With PET-OMAD-S (machine-learned potential), we obtain for LiAu2Sb2 (space group I4/mmm) a volume per atom of 24.4 Å3/atom. With vdW-DF-C09, we obtain for CrI2 (space group #4) (+4.5% isotropic strain within the (010) plane) a calculated E_gap of 0.32 eV. Calculations on AuPt (space group #166) (-0.8% isotropic strain within the (0001) plane) with GGA-PBEsol yield a density of electronic states g(E) within roughly 0.2 eV on either side of the Fermi level of 0.556 states/eV per atom, a mean magnitude of the group velocity on the Fermi surface of 6.590 10⁵ m/s, a strain-induced change in total energy of 2.043 meV/atom and a half-trace of the in-plane stress tensor (compression negative) of -2.517 GPa. With GGA-PBE, we obtain for NbTaAsP (space group #44) a density of electronic states g(E) within roughly 0.2 eV on either side of the Fermi level of 0.173 states/eV per atom. With HSE06@PBE, we obtain for 8H-SiC (-0.75% isotropic strain within the (0001) plane) a calculated E_gap of 2.67 eV. When unstrained SiC (8H, P63mc) is measured, the band gap is 2.86 eV (indirect, exciton gap). Calculations on ZnMg2STe2 (space group #156) with MACE-MPA-0 (machine-learned potential) yield a volume per atom of 29.8 Å3/atom. With PET-MAD-S 1.6 (machine-learned potential), we obtain for GeSiO4 (space group C2) (+1.5% biaxial strain in the (001) plane) a volume per atom of 15.9 Å3/atom. Calculations on HfO2 (space group P42/nmc) (at 8 GPa) with GGA-PBE yield a calculated E_gap of 4.64 eV. Experimentally, HfO2 (amorphous) at ambient pressure has a band gap of 5.7 eV (electron energy loss spectroscopy). Calculations on CSi7 (space group #38) with GGA-PBEsol yield an aggregate shear-wave velocity VS of 4.982 km s⁻¹ and an elastic-constant Debye temperature TD of 636.5 K. With PBE+D3(BJ), we obtain for InB5N4P2 (space group #8) a volumetric mass density of 3.348 g/cm3, a mean distance to the closest neighbouring atom of 1.584 Å, a unit-cell parameter a of 13.88 Å, a cell length b of 2.837 Å, a c of 8.285 Å and an angle between the a and c axes of the conventional cell of 119.3 deg. Calculations on a 2D form of GaIn2Se3 (uniaxially strained by -0.5% along a shortest lattice vector) with HSE06@PBE yield an ionization potential of 6.27 eV. Calculations on ordered PtGe0.5Si0.5 (space group #31) with GGA-PBEsol yield a volume per atom of 15.5 Å3/atom. With LDA, we obtain for Na4IrO4 (space group I4/m) (-2.4% uniaxial strain along [110]) a volume per atom of 12.4 Å3/atom. With LDA, we obtain for HfSiO4 (space group #115) (at a pressure of 5 GPa) a calculated E_gap of 2.23 eV. In the lab, HfSiO4 (amorphous) at ambient pressure shows a band gap of 6.0 eV. Calculations on ZnHg2SSe2 (space group #8) with GGA-PBE yield a ΔHf of -0.35 eV/atom. Calculations on wurtzite ZnO (space group P63mc) (+1.5% uniaxial strain along [11-20], other dimensions held) with Tersoff (force field) (remark: without LO-TO splitting) yield a highest Γ-point phonon frequency of 666 cm-1. Experimentally, ZnO (P63mc) has a highest zone-centre phonon of 552 cm⁻¹ (the silent B1 mode, at 10 K, by inelastic neutron scattering, on a single crystal). Calculations on Ti5ZrN6 (space group #12) with PET-OMat-S (machine-learned potential) yield a VRH shear modulus G of 146.3 GPa and a VRH Young's modulus of 369.5 GPa. With CHGNet 0.3.0 (machine-learned potential), we obtain for TiO2 (space group P42/nmc) (at 8 GPa) a volume per atom of 9.8 Å3/atom. In experiments on TiO2 (P42/mnm) at ambient pressure, the volume is 10.39 Å³/atom (300 K, diffraction). With GGA-PBEsol, we obtain for a 2D form of SnSiSSe3 (in the SnGeSSe3 lattice) (remark: doubtful) a conduction band minimum below the vacuum level of 5.80 eV. Calculations on NbTiS4 (space group #166) with LDA yield a density of electronic states g(E) within roughly 0.2 eV on either side of the Fermi level of 0.609 states/eV per atom. Calculations on Ge2SnN4 (space group #9) with HSE06+D3(BJ)-ATM yield a calculated minimum direct band gap of 2.286 eV. With GGA-PBE, we obtain for GaScN2 (space group Cm) (on the lattice of GaAlN2) a mean distance to the closest neighbouring atom of 1.902 Å and a Sc-site bond length averaged over the 4 nearest neighbours of 1.983 Å. Calculations on GaIn6BN8 (space group #111) with GGA-PBEsol yield a unit-cell parameter a of 4.744 Å, a c of 9.503 Å, a volumetric mass density of 6.845 g/cm3 and a mean distance to the closest neighbouring atom of 1.935 Å. Calculations on Mg3FeS8 (space group #148) (-3% isotropic strain within the (11-20) plane) with GGA-PBEsol yield a c of 9.898 Å, a volumetric mass density of 3.295 g/cm3, a mean distance to the closest neighbouring atom of 2.213 Å, a shortest Fe–neighbor distance in the first coordination shell of 2.241 Å, a longest Fe bond length in the first coordination shell of 2.294 Å and a lattice strain Δd/d0 of the (11-20) planes of 2.318 %.